DFT results

crystal  space group  system  method  remark  result  lab value
WTi$_{4}$C$_{4}$N  R$\bar{3}$m  -  r²SCAN  -  average volume per atom 10.0 A^3/atom  -
La$_{5}$O$_{11}$  Cm  -  r²SCAN  the magnetic order is undecided  maximum on-site magnetic moment 0.35 μB; saturation magnetisation μ_0M_s 0.05 T; E(lowest non-FM order) − E(FM) 0.0 meV per magnetic atom  -
HfLuK$_{2}$O$_{3}$N  Pnma  -  HSE  -  theoretical E$_{g}$ 4.06 eV  -
TiCuRbO$_{3}$  Cmcm  -  r2SCAN+rVV10  -  heat of formation -2.28 eV atom⁻¹  -
Ni$_{2}$GeAs$_{2}$TeO$_{12}$  P312  -  HSE  -  heat of formation -1.30 eV atom⁻¹  -
lithium manganese phosphate  Cmcm  -  r2SCAN+U  -  bulk elastic modulus 112 GPa  -
V$_{6}$CN  C2  -  r²SCAN  -  heat of formation -0.58 eV atom⁻¹  -
In$_{4}$S$_{3}$  Pnnm  -  r²SCAN  -  density 5.05 g/cm3; formation energy with respect to competing phases 17 meV/atom; energy of cohesion 3.23 eV atom⁻¹  -
Au  P-3  -  r2SCAN+rVV10  -  average volume per atom 17.5 A^3/atom  Au (Fm-3m): volume 16.88 Å³/atom (293 K, diffraction)
NiRhBi4  P21/c  -  r2SCAN+rVV10  -  shear modulus 30 GPa; elastic modulus 80 GPa  -
Sc2TeSe  R-3m  -  r²SCAN  -  heat of formation -1.55 eV atom⁻¹  -
ScTlO$_{2}$  R$\bar{3}$m  -  HSE  -  theoretical minimum direct band gap 1.73 eV; theoretical SOC-corrected band gap 1.30 eV; density 8.01 g/cm3; formation energy with respect to competing phases 123 meV/atom  -
Ni$_{4}$ScSi(20$\bar{2}$1) surface  P6$_{3}$/mmc  non-spin-polarized  r²SCAN  -  surface energy 2.03 J/m2  -
Ir$_{7}$Y$_{3}$Si$_{4}$  C2/m  -  r²SCAN  -  heat of formation -1.03 eV atom⁻¹  -
MnFe4Ga  P-1  (10-3) surface  r²SCAN  -  E$_{vac}$ − E$_{F}$ 4.61 eV  -
AlMgSbTe  P3m1  -  r2SCAN+rVV10  -  density 4.00 g/cm3; formation energy with respect to competing phases 57 meV/atom; energy of cohesion 3.29 eV atom⁻¹  -